| compound | space group | system | method | remark | result | experiment |
|---|---|---|---|---|---|---|
| HgInPd10Se2 | I4/mmm | +2% (001) biaxial strain | r2SCAN meta-GGA | - | DOS within ~0.4 eV of EF 0.355 states/eV per atom | - |
| ZnAl5Ag9 | R3 | - | DFT (PBEsol) | - | DOS within ~0.4 eV of EF 0.305 states/eV per atom | - |
| WNb11 | Immm | P = 20 GPa | HSE06 hybrid DFT | - | DOS within ~0.4 eV of EF 1.017 states/eV per atom | - |
| Sn3Cu7Ni2 | P3m1 | P = 20 GPa | revTPSS | - | DOS within ~0.4 eV of EF 0.285 states/eV per atom | - |
| WN | P63mc | - | SCAN | - | DOS within ~0.4 eV of EF 0.363 states/eV per atom | - |
| RuHfGe | Pnma | - | r2SCAN+SOC | - | DOS within ~0.4 eV of EF 0.349 states/eV per atom | - |
| Ta2RhAuCo2Cd2 | P-4m2 | +3% biaxial strain in the (110) plane | DFT (PBEsol) | - | DOS within ~0.4 eV of EF 0.663 states/eV per atom; spin polarization near the Fermi level 0.36 %; maximum atom-resolved spin moment 0.987 μB; strain-induced change in total energy 26.49 meV/atom; average of the two in-plane principal stresses (tension taken as positive) 9.191 GPa | - |
| CoKF3 | P4/mmm | - | DFT (PBEsol) | doubtful: it relaxed to a cell whose proportions differ from the given one's by over 8% | DOS within ~0.4 eV of EF 0.682 states/eV per atom; maximum atom-resolved spin moment 2.517 μB | ordered moment 3.33 μB (powder, for Co, neutron diffraction) |
| NbTi2CrN4 | Cm | ferromagnetic alignment | HSE06 hybrid DFT | - | DOS within ~0.4 eV of EF 0.272 states/eV per atom; spin polarization near the Fermi level -9.68 %; maximum atom-resolved spin moment 2.264 μB | - |
| CdIn3Ir4Rh4Al4 | P-43m | - | SCAN | - | DOS within ~0.4 eV of EF 0.327 states/eV per atom | - |
| PtCo2Mo | I4/mmm | P = 5 GPa | DFT (PBEsol) | - | DOS within ~0.4 eV of EF 1.174 states/eV per atom; maximum atom-resolved spin moment 0.819 μB | - |
| MoN | I4/mmm | in the CrN lattice | HSE06 hybrid DFT | - | DOS within ~0.4 eV of EF 0.501 states/eV per atom | - |
| Mn5B2 | C2/c | +3% uniaxial deformation along [010], cell otherwise fixed | HSE12s | doubtful: the result may owe much to the strain of another method's geometry | DOS within ~0.4 eV of EF 0.317 states/eV per atom; spin polarization near the Fermi level -27.03 %; maximum atom-resolved spin moment 3.483 μB | - |
| Sn3Hf2Te10 | P-3m1 | - | r2SCAN+D3(BJ) | - | DOS within ~0.4 eV of EF 0.290 states/eV per atom | - |
| Ni6FeMn | P4/mmm | shear strain of +1.2% between the [110] and [001] directions | DFT (PBEsol) | - | DOS within ~0.4 eV of EF 0.926 states/eV per atom; spin polarization near the Fermi level -16.15 %; maximum atom-resolved spin moment 3.182 μB; strain-induced change in total energy 0.731 meV/atom; σ_shear 1.806 GPa | - |
| ScTiPbN | P-6m2 | - | optB86b-vdW | - | DOS within ~0.4 eV of EF 0.582 states/eV per atom | - |
| CoYCa | Cmcm | spin-restricted | r2SCAN meta-GGA | - | DOS within ~0.4 eV of EF 1.105 states/eV per atom; energy relative to the ferromagnetically initialized state 193.9 meV per Co atom | - |
| Ir7Y4Ge6 | Im-3m | - | r2SCAN meta-GGA | - | DOS within ~0.4 eV of EF 0.346 states/eV per atom; Voigt–Reuss–Hill shear modulus 104.9 GPa; E_Hill 261.2 GPa; C11 295.0 GPa; C12 108.3 GPa; C44 113.5 GPa | - |
| In2Au | Pnma | - | DFT (PBEsol) | - | DOS within ~0.4 eV of EF 0.382 states/eV per atom | - |
| HfPtCuIn | F-43m | - | DFT-LDA | - | DOS within ~0.4 eV of EF 0.368 states/eV per atom | - |
| Y4Co2Sn5 | C2/m | +1% biaxial strain in the (010) plane | r2SCAN meta-GGA | - | DOS within ~0.4 eV of EF 0.615 states/eV per atom; strain-induced change in total energy 2.106 meV/atom; average of the two in-plane principal stresses (tension taken as positive) 1.408 GPa | - |
| W3TaSSe7 | P3m1 | - | DFT-LDA | - | DOS within ~0.4 eV of EF 0.214 states/eV per atom | - |
| AlIn2Se4 | P-42c | - | DFT (PBEsol) | - | DOS within ~0.4 eV of EF 0.337 states/eV per atom; energy relative to the I-42m ordering 26.64 meV/atom | - |
| Mn6S3SeTe2 | Cm | in the Zn6S3SeTe2 lattice | DFT-LDA | doubtful: the cells may differ in a second way, such as a distortion that only some of them made, so their differences needn't come from the stated change | DOS within ~0.4 eV of EF 0.896 states/eV per atom; spin polarization near the Fermi level -28.50 %; maximum atom-resolved spin moment 4.243 μB | - |
| Bi7SnCu4Ni2 | Pm | - | DFT (PBEsol) | - | DOS within ~0.4 eV of EF 0.440 states/eV per atom | - |
| TiSe2 | Pa-3 | - | r2SCAN+rVV10 | - | DOS within ~0.4 eV of EF 0.792 states/eV per atom; energy difference ΔE with respect to the octahedral 1T phase 312.7 meV/atom | - |
| PbSnSi4CGe5 | R3 | +2.4% (0001) biaxial strain | HSE06 hybrid DFT | - | DOS within ~0.4 eV of EF 0.058 states/eV per atom | - |
| VNa2S2F | C2/m | shear strain of +1.12% between the [010] and [100] directions | DFT (PBEsol) | - | DOS within ~0.4 eV of EF 0.436 states/eV per atom; strain-induced change in total energy 0.230 meV/atom; σ_shear 0.422 GPa | - |
| WHf2In4O12 | P1 | - | DFT-LDA | - | DOS within ~0.4 eV of EF 0.277 states/eV per atom | - |
| W6Si3C2N | P2 | - | r2SCAN meta-GGA | - | DOS within ~0.4 eV of EF 0.442 states/eV per atom | - |
| Hg3Sn3Se2Te4 | C2/m | C2/m site ordering, fraction of unlike pairs = 33% | MS0 | - | DOS within ~0.4 eV of EF 0.417 states/eV per atom | - |
| In3Pd4 | R-3 | +2.25% uniaxial deformation along [1-100], cell otherwise fixed | r2SCAN+D3(BJ)-ATM | - | DOS within ~0.4 eV of EF 0.347 states/eV per atom | - |